{"compound": "monoclinic Ti₄AlSiC₂", "space_group": "Pm, monoclinic", "method": "GGA-PBE", "heat of formation [eV atom⁻¹]": -0.7}
{"compound": "rhombohedral In₇P₆As", "space_group": "R3m, rhombohedral", "method": "DFT-LDA", "heat of formation [eV atom⁻¹]": -0.2}
{"compound": "hexagonal FeBNP", "space_group": "P6̄m2, hexagonal", "method": "DFT-LDA", "remark": "not the ground state", "heat of formation [eV atom⁻¹]": 0.1}
{"compound": "Al2AsP", "space_group": "P3m1", "system": "P3m1 order with 33% unlike pairs", "method": "PET-OMat-S (machine-learned potential)", "heat of formation [eV atom⁻¹]": -0.5}
{"compound": "TiZn", "space_group": "P-6m2", "method": "GGA-PBEsol", "heat of formation [eV atom⁻¹]": 0.0}
{"compound": "BaPbTi2O6", "space_group": "Amm2", "method": "GGA-PBE", "heat of formation [eV atom⁻¹]": -2.7}
{"compound": "SiGe", "space_group": "Pmma", "method": "r²SCAN", "heat of formation [eV atom⁻¹]": 0.0}
{"compound": "hexagonal Li₂ZnVO₄", "space_group": "P6̄m2, hexagonal", "method": "GGA-PBE", "heat of formation [eV atom⁻¹]": -2.0}
{"compound": "Pt2Ni2GeSi3", "space_group": "Pm", "method": "PET-OMat-S (machine-learned potential)", "heat of formation [eV atom⁻¹]": -0.5}
{"compound": "TaNbRe2", "space_group": "C2/m", "method": "GGA-PBEsol", "heat of formation [eV atom⁻¹]": -0.2}
{"compound": "tetragonal KAlH₄", "space_group": "I4̄m2, tetragonal", "method": "vdW-DF2", "remark": "doubtful: it includes the strain energy of another functional's geometry", "heat of formation [eV atom⁻¹]": -0.4, "observed": "KAlH4 (Pnma): formation enthalpy = -183.7 kJ/mol (single crystal, 298 K)"}
{"compound": "rhombohedral SnIn₂ZrO₆", "space_group": "R32, rhombohedral", "method": "GGA-PBE", "heat of formation [eV atom⁻¹]": -1.8}
{"compound": "Ge2C3", "space_group": "R3m", "method": "PET-MAD-S 1.6 (machine-learned potential)", "remark": "doubtful: it includes the strain energy of another functional's geometry", "heat of formation [eV atom⁻¹]": 0.9}
{"compound": "rhombohedral Sr₂BiTaO₆", "space_group": "R3̄, rhombohedral", "method": "DFT-LDA", "heat of formation [eV atom⁻¹]": -2.9}
{"compound": "BiGe₂SbS₅", "system": "two-dimensional structure", "method": "PET-MAD-S 1.6 (machine-learned potential)", "heat of formation [eV atom⁻¹]": -0.3}
{"compound": "rocksalt GaP", "space_group": "Fm3̄m, cubic", "method": "PET-OMat-S (machine-learned potential)", "heat of formation [eV atom⁻¹]": 0.0, "observed": "GaP (F-43m): formation enthalpy = -100 kJ/mol, or -0.53 eV/atom (298 K, thermochemical tables)"}
{"compound": "MgS3", "space_group": "P-421m", "method": "PET-OMat-S (machine-learned potential)", "remark": "doubtful: it relaxed to a cell whose proportions differ from the given one's by over 8%", "heat of formation [eV atom⁻¹]": -0.5}
{"compound": "hexagonal Mo₂Cr₃Ge₃C", "space_group": "P6₃/mcm, hexagonal", "method": "GGA-PBE", "heat of formation [eV atom⁻¹]": 0.0}
{"compound": "orthorhombic HfTa₂VSi₄", "space_group": "Pmm2, orthorhombic", "method": "rev-vdW-DF2", "remark": "doubtful: it includes the strain energy of another functional's geometry", "heat of formation [eV atom⁻¹]": -0.3}
{"compound": "tetragonal Hg₂MgSeTe₂", "space_group": "I4̄m2, tetragonal", "method": "SevenNet-l3i5 (machine-learned potential)", "heat of formation [eV atom⁻¹]": -0.4}
{"compound": "MgSnN2", "space_group": "R3m", "method": "r²SCAN", "remark": "doubtful: it includes the strain energy of another functional's geometry", "heat of formation [eV atom⁻¹]": -0.4}
{"compound": "CdCl₂", "system": "two-dimensional structure", "method": "SCAN", "heat of formation [eV atom⁻¹]": -1.3}
{"compound": "Zn3SeTe2", "space_group": "I-4m2", "method": "GGA-PBE", "heat of formation [eV atom⁻¹]": -0.4}
{"compound": "SnGe3Se8", "space_group": "P-4", "method": "GGA-PBEsol", "heat of formation [eV atom⁻¹]": -0.2}
{"compound": "TiNbC2", "space_group": "R-3m", "method": "SevenNet-0 (machine-learned potential)", "heat of formation [eV atom⁻¹]": -0.8}
{"compound": "defect chalcopyrite HgGa₂Se₄", "method": "GGA-PBE", "heat of formation [eV atom⁻¹]": -0.5}
{"compound": "L10 NiPt", "space_group": "P4/mmm", "method": "GGA-PBE", "heat of formation [eV atom⁻¹]": -0.1, "observed": "Pt0.5Ni0.5 (alloy, Fm-3m): formation enthalpy = -9.264 kJ/mol (298 K, solid solution, from solid Pt and Ni)"}
{"compound": "rhombohedral Li₂TiWO₆", "space_group": "R3, rhombohedral", "method": "GGA-PBE", "heat of formation [eV atom⁻¹]": -2.5}
{"compound": "trigonal Ga₄Al₂NAs₅", "space_group": "P3m1, trigonal", "method": "MACE-MPA-0 (machine-learned potential)", "heat of formation [eV atom⁻¹]": -0.3}
{"compound": "orthorhombic LaHfNO₂", "space_group": "Pmma, orthorhombic", "method": "r²SCAN", "remark": "doubtful: it includes the strain energy of another functional's geometry", "heat of formation [eV atom⁻¹]": -3.1}
{"compound": "4H-SnS2", "space_group": "P63mc", "method": "PBE+D3(BJ)", "heat of formation [eV atom⁻¹]": -0.6, "observed": "SnS2 (berndtite, P-3m1): formation enthalpy = -153.6 kJ/mol (298 K)"}
{"compound": "hexagonal HfZrN₂", "space_group": "P6̄m2, hexagonal", "system": "P-6m2 order with 25% unlike pairs", "method": "GGA-PBE", "remark": "doubtful: it includes the strain energy of another functional's geometry", "heat of formation [eV atom⁻¹]": -1.7}